DFT results

- N6 Nb5 Zr1 (R32): LDA (remark: doubtful: the average over energy may be far from the value at the Fermi level itself, and can even change the other way) density of states within about 0.4 eV of the Fermi level 0.289 states/eV per atom
- Al10 Nb1 W1 (P312), -1.5% isotropic strain within the (0001) plane: PBE (remark: doubtful) density of states within about 0.4 eV of the Fermi level 0.303 states/eV per atom
- Co2 Ni3 Si10 (Immm), uniaxial strain ε = +2.4% along [010]: optB88-vdW density of states within about 0.4 eV of the Fermi level 0.174 states/eV per atom
- FeCo6Pt7 (P4/mmm), at 5 GPa: PBE density of states within about 0.4 eV of the Fermi level 1.114 states/eV per atom, spin polarisation near the Fermi level -57.49 %, largest spin moment on one atom 2.944 μB
- Mo3 Re1 S8 (Imm2), +1.5% isotropic strain within the (010) plane: LDA density of states within about 0.4 eV of the Fermi level 0.260 states/eV per atom
- Mo2 Nb1 Re1 S8 (P3m1), +3% (0001) biaxial strain, out-of-plane dimension fixed: LDA density of states within about 0.4 eV of the Fermi level 0.388 states/eV per atom
- Bi1 In3 Ni8 (P-6m2), under 1.5 GPa pressure: PBE density of states within about 0.4 eV of the Fermi level 0.735 states/eV per atom
- spinel NiCr2O4 (Fd-3m): LDA density of states within about 0.4 eV of the Fermi level 0.565 states/eV per atom, spin polarisation near the Fermi level 94.13 %, largest spin moment on one atom 2.567 μB; vs expt.: NiCr2O4 (Fddd): ordered moment = 1.83 μB (for Ni, 2 K, neutron powder diffraction)
- Nb2 S2 Se1 Te1 (P3m1), P3m1-ordered, unlike-pair fraction 27%: PBEsol (remark: doubtful) density of states within about 0.4 eV of the Fermi level 0.784 states/eV per atom
- Ba1 Hf1 Ir6 Si4 (P6/mmm): PBE (remark: doubtful) density of states within about 0.4 eV of the Fermi level 0.356 states/eV per atom
- Hf1 N2 Zr1 (P3m1), under 12 GPa pressure: PBEsol density of states within about 0.4 eV of the Fermi level 0.243 states/eV per atom
- As4SeO (Pc), at 4 GPa: PBEsol+D3(BJ) density of states within about 0.4 eV of the Fermi level 0.316 states/eV per atom
- O8 Ru3 Ti1 (P2/m): r2SCAN density of states within about 0.4 eV of the Fermi level 0.530 states/eV per atom
- N2 Nb1 Ru1 (P3m1), under 10 GPa pressure: LDA density of states within about 0.4 eV of the Fermi level 0.599 states/eV per atom
- C7 Ge1 Si8 (Pm), uniaxial strain ε = +2.4% along [001]: vdW-DF-cx density of states within about 0.4 eV of the Fermi level 0.075 states/eV per atom
- VSnS4 (P2/m), +1.5% biaxial strain in the (100) plane: LDA (remark: not the ground state) density of states within about 0.4 eV of the Fermi level 0.568 states/eV per atom, largest spin moment on one atom 0.575 μB
- Fe2PtCo9 (P4/mmm): WC density of states within about 0.4 eV of the Fermi level 1.262 states/eV per atom, spin polarisation near the Fermi level -30.55 %, largest spin moment on one atom 2.397 μB
- O8 Ti3 W1 (C2/m), +2% isotropic strain within the (001) plane: TPSS density of states within about 0.4 eV of the Fermi level 0.492 states/eV per atom
- C1 Ge1 Pb2 (Cm), -2% isotropic strain within the (100) plane: r2SCAN (remark: doubtful) density of states within about 0.4 eV of the Fermi level 0.299 states/eV per atom
- Ge3 Ni5 (C2/c), -2% isotropic strain within the (100) plane: PBEsol density of states within about 0.4 eV of the Fermi level 0.517 states/eV per atom, energy relative to the unstrained cell 9.038 meV/atom, mean in-plane stress, positive in tension -5.974 GPa
- WRu3O8 (Pmmm), +1% biaxial strain in the (001) plane: PBEsol density of states within about 0.4 eV of the Fermi level 0.749 states/eV per atom, energy relative to the unstrained cell 3.825 meV/atom, mean in-plane stress, positive in tension 6.185 GPa
- Ag1 As4 Co1 (P2_1/c): BLYP density of states within about 0.4 eV of the Fermi level 0.473 states/eV per atom
- InAu3O2 (Pmma): PBEsol density of states within about 0.4 eV of the Fermi level 0.215 states/eV per atom
- Ta3Nb3C2N4 (Cm): PBE density of states within about 0.4 eV of the Fermi level 0.336 states/eV per atom
- C1 N3 Ti4 (Pmmm), under 6 GPa pressure: PBE density of states within about 0.4 eV of the Fermi level 0.349 states/eV per atom
- Co2 Si2 Ti1 V1 (Pmn2_1), +1.5% (001) biaxial strain, out-of-plane dimension fixed: LDA density of states within about 0.4 eV of the Fermi level 0.855 states/eV per atom
- Nb2CN (Imma): PBEsol density of states within about 0.4 eV of the Fermi level 0.367 states/eV per atom, energy relative to the R-3m order 13.07 meV/atom
- Ge6 Ti9 Zr1 (Amm2), under 6 GPa pressure: PBE density of states within about 0.4 eV of the Fermi level 0.721 states/eV per atom
- Al4 Ga2 N3 Sb3 (P3m1), under 1 GPa pressure: LDA density of states within about 0.4 eV of the Fermi level 0.289 states/eV per atom
- N3 Nb1 Ti2 (Pmmn): rev-vdW-DF2 density of states within about 0.4 eV of the Fermi level 0.441 states/eV per atom, energy relative to the Pmmm order -4.307 meV/atom
- Na4Pd3AuPb4 (C222): PBEsol density of states within about 0.4 eV of the Fermi level 0.359 states/eV per atom
- δ-MoN (P6_3mc), +1% isotropic strain within the (0001) plane: LDA density of states within about 0.4 eV of the Fermi level 0.389 states/eV per atom, energy relative to the unstrained cell 3.720 meV/atom, mean in-plane stress, positive in tension 6.386 GPa